Within BKS (force field), β-quartz silicon dioxide (-1.6% strain applied along the [0001] axis) is found to have a total energy per atom referenced to zero strain of 1.107 meV/atom and a uniaxial stress σ (positive in tension) of -1.565 GPa. yttrium oxybromide in P4/nmm, No. 129 was studied in HSE06+BSE, where its refractive index n at 589 nm with electron-hole interaction equals 2.101. VMg4O5 in I4/m, No. 87 (parallel magnetic moments) was studied in HSE06, where its calculated VBM–CBM gap equals 2.68 eV. Within r2SCAN+D3(BJ)-ATM, WNb2MoSe8 in Pmm2, No. 25 is found to have an E_f of -0.83 eV atom⁻¹. CdTlKSiS4 in I222, No. 23 was studied in PET-OMat-S+D3(BJ) (machine-learned potential) (remark: without LO-TO splitting), where its highest optical phonon frequency at Γ equals 482 cm-1. Within TM, Ge3Sn4 in P-3m1, No. 164 (remark: doubtful: it includes the strain energy of another functional's geometry) is found to have an E_f of 0.08 eV atom⁻¹. Within DD-RSH-CAM, Ag3Rb2CsAs2 in R-3m, No. 166 ((0001) biaxial strain, ε = -1.5%) is found to have a calculated minimum vertical band gap of 2.312 eV. Within PBEsol, lithium aluminum selenide in I-42d, No. 122 (uniaxial ε_[100] = -2.4%, ε_⊥ = 0) is found to have an electron effective mass of 0.39 mₑ. Within r2SCAN+D3(BJ), PtN2O2 in R-3m, No. 166 (uniaxial ε_[1-100] = +2.4%, ε_⊥ = 0) is found to have an average nearest-neighbor distance ⟨d_NN⟩ of 1.669 Å, a shortest Pt–X distance (X in the first shell) of 2.043 Å and a maximum distance from Pt to its first-shell neighbors of 2.056 Å. Within LDA, WMnN2 in P63/mmc, No. 194 is found to have an E_f of -0.67 eV atom⁻¹. Within SevenNet-l3i5 (machine-learned potential), GaScO3 in R-3c, No. 167 is found to have a cell volume per atom of 10.6 Å^3/atom. Zn2AuLaSi in Imm2, No. 44 (-2.4% strain applied along the [100] axis) was studied in r2SCAN, where its maximum distance from Au to its first-shell neighbors equals 2.601 Å and its mean transverse strain ε_trans equals 0.751 %. Within r2SCAN, Sc3AsS in P21/m, No. 11 is found to have an E_f of -1.50 eV atom⁻¹. Mo4CrW5Co2 in C2/m (on the lattice of Mo4Mn5CrCo2) was studied in PET-OMat-S (machine-learned potential), where its isotropic shear modulus μ (Hill approximation) equals 159.9 GPa, its modulus of elasticity (Hill average) equals 440.8 GPa, its Poisson's ratio ν_H in the Hill approximation equals 0.379, its longitudinal acoustic velocity (polycrystalline average) equals 7.029 km s⁻¹, its shear sound speed (polycrystalline) equals 3.107 km s⁻¹ and its Debye temperature (elastic) equals 452.2 K. Pt2TiS2Se4 in P3m1, No. 156 (under 1 GPa pressure) was studied in HSE06+D3(BJ), where its density of states within about 0.2 eV of the Fermi energy equals 0.160 states/eV per atom. Hg2STe in R3m, No. 160 was studied in r2SCAN, where its volumetric mass density equals 7.579 g/cm^3, its average nearest-neighbor distance ⟨d_NN⟩ equals 2.664 Å, its cell parameter a equals 4.424 Å, its unit-cell edge length c equals 43.50 Å and its ⟨d⟩ from the Hg site to its 4 NNs equals 2.718 Å. Within PBEsol, Cr3Ti5C2N2 in C2, No. 5 (in the unit cell of Ti5Mo3C2N2) is found to have a magnetization M of 0.08 μB/atom. Within SevenNet-0 (machine-learned potential), zinc hexafluorogermanate in P-31c, No. 163 is found to have a lowest zone-center optical phonon frequency (negative if imaginary) of 83.40 cm-1. Within r2SCAN, Al2SbP in I-42d, No. 122 (under 0.5 GPa pressure) is found to have an optical transition energy (median) of 4.506 eV. InZn4Cu5 in P4/mmm, No. 123 (-1.6% strain applied along the [110] axis) was studied in HSE06, where its cell volume per atom equals 13.7 Å^3/atom. Sc2Si4O11 in P-1, No. 2 was studied in HSE06+D3(BJ), where its calculated VBM–CBM gap equals 6.00 eV. When Ga0.5In0.5As (alloy, F-43m) is measured, the band gap is 0.72 eV (polycrystal, 300 K, direct, n = 5e16 to 2.5e18 cm-3, photoconductivity). Within rSCAN, GaInAs2 in P3m1, No. 156 (+2.4% (10-10) biaxial strain, out-of-plane dimension fixed) is found to have a calculated VBM–CBM gap of 0.00 eV. Within AM05, Cu4SiGeS6 in P1, No. 1 is found to have a hole effective mass m_h* harmonically averaged over directions of 0.405 mₑ. Within PBEsol, Ni2FeMn3 in P4/mmm, No. 123 is found to have a density of states within about 0.2 eV of the Fermi energy of 0.953 states/eV per atom, a spin polarisation near the Fermi level of 8.56 %, a highest spin moment of any atom of 3.390 μ_B, a MAE (positive for easy axis) of 0.001 meV/atom, a MCA energy density (+ easy axis, − easy plane) of 0.018 MJ/m³ and an orbital magnetic moment of the most magnetic element of 0.013 μ_B. In experiments on CeS (Fm-3m), the volume is 24.11 Å³/atom (diffraction). B1 cerium monosulfide was studied in WC, where its cell volume per atom equals 22.2 Å^3/atom. Within HSE06, Pb2Te2Se in Cmcm, No. 63 is found to have a density of states within about 0.2 eV of the Fermi energy of 0.467 states/eV per atom. In experiments on C18H16Cl2N4Pd (P-1) at ambient pressure, the volume is 10.46 Å³/atom (100 K, diffraction). C18H16Cl2N4Pd in P-1 (at 1 GPa) was studied in rVV10, where its cell volume per atom equals 9.7 Å^3/atom. Within SevenNet-l3i5 (machine-learned potential), ScBa2N4 in I4/mmm, No. 139 is found to have an E_f of -0.11 eV atom⁻¹. Sn2Cd3Se2Te3 in C2/m, No. 12 was studied in rVV10 (remark: doubtful: it includes the strain energy of another functional's geometry), where its E_f equals -0.31 eV atom⁻¹. CBrN in P4/nmm, No. 129 (under 0.5 GPa pressure) was studied in HSE06+D3, where its lowest zone-center optical phonon frequency (negative if imaginary) equals 53.34 cm-1. Within r2SCAN+D3(BJ), C18H14O2Se2 in P-1 (-1.5% biaxial strain in the (010) plane) is found to have a cell parameter a of 3.805 Å, a unit-cell edge length b of 10.10 Å, a unit-cell edge length c of 10.63 Å, a volumetric mass density of 1.868 g/cm^3, an average nearest-neighbor distance ⟨d_NN⟩ of 1.174 Å and a shortest C–X distance (X in the first shell) of 1.083 Å. TaZr4W5 in P4/mmm was studied in LDA, where its density of states within about 0.2 eV of the Fermi energy equals 1.422 states/eV per atom.